First-principles data

Within rSCAN, Hg1 N1 P1 Si1 (space group P3m1) is found to have an effective mass of electrons of 0.12 m_0.
Sn2S3O12 (space group R-3) was studied in DFT (LDA), where its calculated minimum direct band gap equals 2.642 eV.
As measured, Se (P3221) has a = 4.36 Å (γ, hexagonal) and a density of 4.81 g/cm³ (gray (metallic), hexagonal, 293 K). trigonal Se (space group P3221) was studied in PBE+D3(BJ), where its unit-cell parameter a equals 4.040 Å, its lattice parameter c equals 5.145 Å, its calculated density equals 5.411 g cm⁻³, its mean NN distance equals 2.448 Å, its shortest Se nearest-neighbour distance equals 2.448 Å and its maximum distance from Se to its first-shell neighbors equals 2.448 Å.
When unstrained La3 Nb1 O7 (Cmcm) is measured, the volume is 15.01 Å³/atom (diffraction). Within PET-OMat-S+D3(BJ) (machine-learned potential), La3 Nb1 O7 (space group Cmcm) ((001) biaxial strain, ε = +1%) is found to have a V/N of 15.1 Å3/atom.